DFT results

TmPd4Al [I4/mmm, tetragonal], element: Al / r2SCAN, with a core hole / mean EB(Al 2p3/2) with the core hole included 72.64 eV / site-to-site spread in Al 2p3/2 binding energy (max − min) 0.00 eV
CuAu-I Ga0.5Al0.5As / r2SCAN+rVV10 / enthalpy of formation -0.52 eV/atom
Ca2SnO4 [Pbam] / DFT-r2SCAN / m*_DOS,e 0.394 m₀ / effective electron mass mn* in the direction of lowest mass 0.328 m₀ / maximum directional electron effective mass 0.464 m₀ / splitting between the lowest and next conduction bands at the conduction band minimum 1.55 eV / density of states effective mass of holes mdh 7.238 m₀ / hole effective mass in the lightest direction 2.162 m₀
Mn2Ir4P [I4/mmm, tetragonal] / DFT-r2SCAN / ρ_calc 15.41 g/cm3 / formation energy ΔEcp relative to the most competing phases 86 meV atom⁻¹ / crystal binding energy relative to isolated atoms 5.86 eV/atom / DOS at the Fermi level 0.54 per eV per atom
orthorhombic LaGaO3 [Pnma] / DFT-HSE06 / calculated minimum direct energy gap 5.51 eV; vs expt.: band gap = 4.4 eV
half-Heusler LiMgSb / DFT-r2SCAN / calculated minimum direct energy gap 2.15 eV
Cs2NaSbF6 [Fm-3m] / DFT-r2SCAN / εs 8.9
NbFe2Ir5 [I4/mmm, tetragonal] / DFT-r2SCAN / vF (rms) 3.09 10⁵ m/s
NbV2O6(PO4) [P4/n, tetragonal] / r2SCAN+rVV10 / ρ_calc 3.86 g/cm3 / formation energy ΔEcp relative to the most competing phases 5 meV atom⁻¹ / crystal binding energy relative to isolated atoms 6.09 eV/atom
BaY2MgO5 [Immm] / DFT-r2SCAN / atomic volume 13.8 A^3/atom
Lu3In [Pm-3m, cubic] / DFT-r2SCAN / hyperbolic bandwidth 0.00 eV / chroma C* 13 / lightness in CIE L*a*b* colour space 83 / a* value 2 / CIE b* 13 / lowest of the three principal plasma energies 3.91 eV
AlBr3 [R-3] / HSE06+D3 / atomic volume 26.0 A^3/atom; vs expt.: AlBr3 (P21/c): volume = 34.16 Å³/atom (293 K, diffraction)
RhAuZn2 [P4/mmm] / phonons alone in PBEsol, at 300 K / electron mean free path at 300 K 19.7 nm
Sr3Sc2O5Te [P4/mmm, tetragonal] / r2SCAN+rVV10 (remark: or more) / highest hole effective mass in any crystal direction 50 m₀
caesium silver bismuth chloride double perovskite [Fm-3m, cubic] / r2SCAN, of the electrons alone / birefringence Δn 0.000 / refractive index n 1.969
ThIrCu [P-6m2, hexagonal] / r2SCAN+rVV10 / enthalpy of formation -0.51 eV/atom